| compound | symmetry | experiment | method | V/N [Å3/atom] |
|---|---|---|---|---|
| Nb₂TaTiN₄ | P4mm | - | PET-OMat-S (machine-learned potential) | 11 |
| Hg2Mg4SSe5 | Cm | - | PBEsol | 26 |
| Ag₂RhF₈ | C2/m | - | PBEsol | 14 |
| AlPtHf | P-62m | - | PBEsol+SOC | 17 |
| monoclinic Pt₃Si | - | - | r2SCAN | 15 |
| InSbSe | Pm | - | HSE06+D3 | 34 |
| VSrO₃ | P2₁/m | VSrO3 (Pm-3m): volume = 11.33 Å³/atom (diffraction) | r2SCAN | 15 |
| InCu₂Lu₂ | P4/mbm | - | r2SCAN | 20 |